{"compound": "SnNi2Co2Si", "space_group": "Pmc21", "method": "PET-OMat-S (machine-learned potential)", "formation energy [eV per atom]": -0.20}
{"compound": "DyAgSe2", "space_group": "R-3m", "method": "DFT-PBEsol", "formation energy [eV per atom]": -1.14}
{"compound": "Mo7Nb", "space_group": "P4/mmm", "method": "DFT-r2SCAN", "a-axis length [angstrom]": 4.480, "unit-cell parameter c [angstrom]": 6.354, "crystallographic density D_x [g/cm^3]": 9.957, "avg. NN distance r_NN [angstrom]": 2.741, "shortest bond length from Mo to its first coordination sphere [angstrom]": 2.737, "longest Mo bond length in the first coordination shell [angstrom]": 2.755}
{"compound": "Cs2TeCl4Br2", "space_group": "I4/mmm", "method": "SCAN", "directional harmonic mean hole mass ⟨1/m_h*⟩⁻¹ [mₑ]": 1.437}
{"compound": "MgAgCuSiSe2Te2", "space_group": "C2", "method": "DFT-r2SCAN", "calculated minimum direct energy gap [eV]": 0.850}
{"compound": "TlCu3S6", "space_group": "Cmmm", "method": "MS-B86bl", "remark": "doubtful: it relaxed to a cell whose proportions differ from the given one's by over 8%", "atomic volume [Å³ per atom]": 19.4}
{"compound": "SnHfO4", "space_group": "P-3m1", "method": "DFT (LDA)", "electron effective mass [mₑ]": 0.44}
{"compound": "BiAgTe2", "space_group": "P4/mmm", "method": "PET-OMAD-S (machine-learned potential)", "relative energy E_rel (reference: R3m structure) [meV per atom]": -80.22}
{"compound": "VTaNb2Ge2", "space_group": "Immm", "method": "DFT-HSE06", "average DOS within approximately ±0.2 eV of the Fermi level [states/eV per atom]": 0.446, "VRH shear modulus G [GPa]": 80.98, "VRH Young's modulus [GPa]": 213.6, "Poisson's ratio ν_H in the Hill approximation": 0.319, "longitudinal wave velocity of the polycrystalline aggregate [km s⁻¹]": 5.607, "S-wave velocity of the polycrystalline material [km s⁻¹]": 2.892}
{"compound": "RuSrS3", "space_group": "Pnma", "method": "MACE-MPA-0 (machine-learned potential)", "lowest zone-center optical phonon frequency (negative if imaginary) [1/cm]": -105.3}
{"compound": "Pt6NiRu", "space_group": "I4/mmm", "method": "DFT-PBEsol", "atomic volume [Å³ per atom]": 14.3}
{"compound": "GaZnGd", "space_group": "P63/mmc", "method": "DFT-r2SCAN", "formation energy [eV per atom]": -0.61}
{"compound": "CuCsO", "space_group": "I4/mmm", "method": "DFT-HSE06", "bulk modulus B [GPa]": 25}
{"compound": "SnTiSSe3", "space_group": "Cm", "system": "ε_biax = -1% in the (100) plane", "method": "r2SCAN+D3(BJ)", "longest Ti bond length in the first coordination shell [angstrom]": 2.622, "out-of-plane strain normal to (100) [%]": 0.961}
{"compound": "Pt2TiS2Se4", "space_group": "P3m1", "method": "vdW-DF3-opt1", "average DOS within approximately ±0.2 eV of the Fermi level [states/eV per atom]": 0.254}
{"compound": "Cd5S2Se3", "space_group": "I4/mmm", "method": "DFT-PBEsol", "atomic volume [Å³ per atom]": 21.4}
{"compound": "AlIn2Cd3", "space_group": "Cmmm", "system": "biaxially strained by -3.6% in the (001) plane, cell otherwise fixed", "method": "BEEF-vdW", "average DOS within approximately ±0.2 eV of the Fermi level [states/eV per atom]": 0.360}
{"compound": "ZrCu2Cs2Te4", "space_group": "C222", "system": "ε_biax = -1.5% in the (001) plane", "method": "revM11", "calculated minimum direct energy gap [eV]": 6.788}
{"compound": "ScY3O6", "space_group": "R-3", "system": "uniaxially strained by +1.5% along [0001]", "method": "DFT-HSE06", "a-axis length [angstrom]": 9.376, "unit-cell parameter c [angstrom]": 11.12, "crystallographic density D_x [g/cm^3]": 4.797, "avg. NN distance r_NN [angstrom]": 2.157, "shortest bond length from O to its first coordination sphere [angstrom]": 2.109, "longest O bond length in the first coordination shell [angstrom]": 2.347}
{"compound": "Co2YGe2", "space_group": "I4/mmm", "method": "vdW-DF-cx", "average DOS within approximately ±0.2 eV of the Fermi level [states/eV per atom]": 0.660}
{"compound": "Nb2S5", "space_group": "Pnma", "method": "optB86b-vdW", "calculated minimum direct energy gap [eV]": 0.786}
{"compound": "GaFeO4", "space_group": "P21/c", "method": "rMS-RPBEl", "remark": "not the ground state", "average DOS within approximately ±0.4 eV of the Fermi level [states/eV per atom]": 0.147, "spin polarization near E_F [%]": -85.84, "highest spin moment of any atom [μ_B]": 2.126}
{"compound": "Ga2Sr4C", "space_group": "I41/amd", "method": "DFT-r2SCAN", "crystallographic density D_x [g/cm^3]": 3.929, "avg. NN distance r_NN [angstrom]": 2.795, "a-axis length [angstrom]": 5.200, "unit-cell parameter c [angstrom]": 31.38, "average Ga-site bond length (12 nearest neighbors) [angstrom]": 3.652}
{"compound": "Hg3Cd5S8", "space_group": "P3m1", "system": "P3m1 site ordering, fraction of unlike pairs = 25%", "method": "DFT-HSE06", "calculated minimum direct energy gap [eV]": 1.064, "median energy of optical transitions [eV]": 5.730}
{"compound": "C16H6S6", "space_group": "C2/c", "system": "at p = 1.5 GPa", "method": "rVV10", "directional harmonic mean hole mass ⟨1/m_h*⟩⁻¹ [mₑ]": 1.072}
{"compound": "Sr3Al3Ge2TaO14", "space_group": "P321", "method": "DFT (LDA)", "remark": "doubtful: it includes the strain energy of another functional's geometry", "formation energy [eV per atom]": -3.11}
{"compound": "Pd11Mn", "space_group": "Immm", "method": "PET-OMat-S (machine-learned potential)", "remark": "not the ground state", "lowest zone-center optical phonon frequency (negative if imaginary) [1/cm]": 76.74}
{"compound": "AgSb2PSe2", "space_group": "I-4m2", "method": "PET-OMat-S (machine-learned potential)", "remark": "doubtful: it relaxed to a cell whose proportions differ from the given one's by over 8%", "formation energy [eV per atom]": 0.07}
{"compound": "AuAgLa2O4", "space_group": "P-1", "method": "DFT-HSE06", "a-axis length [angstrom]": 3.851, "unit-cell edge length b [angstrom]": 4.440, "unit-cell parameter c [angstrom]": 8.578, "crystallographic density D_x [g/cm^3]": 7.331, "avg. NN distance r_NN [angstrom]": 2.224, "shortest bond length from O to its first coordination sphere [angstrom]": 2.020}
{"compound": "Hg8Pt", "space_group": "I4/mmm", "method": "DFT-HSE06", "average DOS within approximately ±0.2 eV of the Fermi level [states/eV per atom]": 0.345}
{"compound": "CaK2Br4", "space_group": "I4/mmm", "method": "DFT-HSE06", "a-axis length [angstrom]": 5.658, "unit-cell parameter c [angstrom]": 16.81, "crystallographic density D_x [g/cm^3]": 2.702, "avg. NN distance r_NN [angstrom]": 2.941}
{"compound": "MnRbSb", "space_group": "P4/nmm", "method": "PBEsol+SOC", "remark": "not the ground state", "average DOS within approximately ±0.2 eV of the Fermi level [states/eV per atom]": 0.719, "highest spin moment of any atom [μ_B]": 3.761, "max. abs. orbital moment on a single atom [μ_B]": 0.052, "experiment": "ordered moment = 4.22 μB (for Mn, at 9.9 K, by neutron diffraction)"}